Within DFT-r2SCAN, Fe1 Hf2 N1 [P6_3/mmc] (remark: doubtful) is found to have an atomic volume of 14.5 Å^3/atom. Within MN15-L, InNbO4 (indium orthoniobate) [P2/c] (+1.5% uniaxial strain along [010]) is found to have a median optical transition energy E_med of 7.854 eV. CoPd2 [Immm] (spins up-up-down-down) was studied in DFT (LDA), where its magnetic moment per atom equals 0.00 μB per atom. Within DFT-HSE06, PbS (lead monosulfide) [Cmcm] (at 6 GPa) (remark: doubtful) is found to have a k (589 nm) of 0.443. Within vdW-DF-cx, Cd1 Cu2 S4 [I4_1/a] is found to have a heat of formation of -0.22 eV atom⁻¹. Within rev-vdW-DF2, ordered WS0.75Se1.25 [Pm] (+1.6% biaxial strain in the (001) plane) (remark: doubtful) is found to have an electron effective mass of 0.48 m_0. Within SevenNet-l3i5 (machine-learned potential), Ba6TiO8 [Fm-3m] is found to have a polycrystalline shear modulus in the Voigt-Reuss-Hill approximation of 39.58 GPa, a modulus of elasticity (Hill average) of 100.3 GPa, an elastic stiffness coefficient c11 of 127.2 GPa, an elastic stiffness coefficient c12 of 44.04 GPa, an elastic stiffness coefficient c44 of 38.29 GPa and a Poisson's ratio ν_H in the Hill approximation of 0.267. Br4 I2 Rb2 Ti1 [C2/m] was studied in DFT-r2SCAN, where its heat of formation equals -1.70 eV atom⁻¹. Al1 Ir4 Pt8 Ta1 Ti2 [Fmm2] was studied in MACE-MPA-0 (machine-learned potential), where its incompressibility equals 289 GPa. SnZrS3Te [P3m1] was studied in r2SCAN+rVV10, where its DOS within ~0.2 eV of E_F equals 0.243 states/eV per atom. As measured, unstrained Mn3 P1 (I-4) has a volume of 12.13 Å³/atom (diffraction). Mn3 P1 [I-4] (+1.6% uniaxial strain along [001]) was studied in DFT-r2SCAN (remark: doubtful), where its atomic volume equals 13.0 Å^3/atom. Within r2SCAN+rVV10, Hf1 Pt3 Se7 Te1 [P3m1] (at 1 GPa) is found to have a unit-cell parameter a of 3.765 Å, a c-axis length of 21.84 Å, a mass density of 8.943 g/cm³, an average distance from each atom to its closest neighbor of 2.570 Å and an average distance from the Hf site to its 6 nearest neighbors of 2.668 Å. C5 Mo1 Sn4 [P3m1] was studied in optB88-vdW, where its theoretical E_g equals 0.00 eV. α-silver gallate was studied in optB88-vdW, where its electron effective mass equals 0.28 m_0. Measurements on unstrained MoSi2 (I4/mmm) find a volume of 13.42 Å³/atom (diffraction). β-moly disilicide [P6_222] (-0.8% biaxial strain in the (10-10) plane) was studied in DFT-PBEsol, where its atomic volume equals 13.1 Å^3/atom. Within PBEsol+DMFT, Co4 Mn1 Pd1 [Cm] is found to have a theoretical E_g of 0.00 eV.